Simulation summary

HSE06+D3 run on CAuClSe (space group Cmcm), -1.5% biaxial strain in the (010) plane, other dimensions held finished: calculated smallest direct gap = 3.016 eV, hole mass (harmonic mean over directions) = 1.132 m_e
DFT-LDA run on Al3Au7 (space group C2/m) finished: density of states within about 0.2 eV of the Fermi level = 0.235 states/eV per atom
DD-RSH-CAM run on Sn2PtS6 (space group P-3m1) finished: calculated band gap = 1.7 eV
HSE06+D3(BJ) run on AsS (space group P63/mmc), at 4.5 GPa (remark: doubtful: it includes the strain energy of another functional's geometry) finished: enthalpy relative to the C2/c structure = 383.9 meV/atom
PET-OMat-S (machine-learned potential) run on AuRuBa2 (space group R3m) (remark: without LO-TO splitting) finished: highest zone-center phonon = 169 cm-1
DFT (PBEsol) run on BiCa2CsO5 (space group Immm) finished: electron effective mass = 0.55 m_e
PBEsol+SOC run on NiTa2O6 (space group Cmmm) (remark: not the ground state) finished: largest spin moment on one atom = 1.533 μB, largest orbital moment on one atom, in size = 0.168 μB [lab value: NiTa2O6 (tri-rutile, P42/mnm): ordered moment 1.93 μB (for Ni, 2 K, neutron powder diffraction)]
PET-OMat-S (machine-learned potential) run on GaPd2 (space group C2/m) (remark: without LO-TO splitting) finished: highest zone-center phonon = 210 cm-1
GLLB-SC run on CdMg2S2Te (space group Cmc21), +4.5% biaxial strain in the (001) plane finished: calculated smallest direct gap = 3.532 eV
r2SCAN meta-GGA run on ZnMnBa2O2SeS (space group P3m1) finished: magnetic moment = 0.6 μB/atom
DFT (PBEsol) run on ReRb3O4 (space group Imm2), +2.4% uniaxial strain along [001] finished: onset of strong absorption (10 per μm) = 2.732 eV, reflectance at 589 nm = 12.05 %, refractive index at 589 nm = 2.024, extinction coefficient at 589 nm = 0.246, refractive index at 193 nm = 1.445
DFT-LDA run on CoPt2W (space group Cmcm), at 4 GPa finished: magnetic moment = 0.1 μB/atom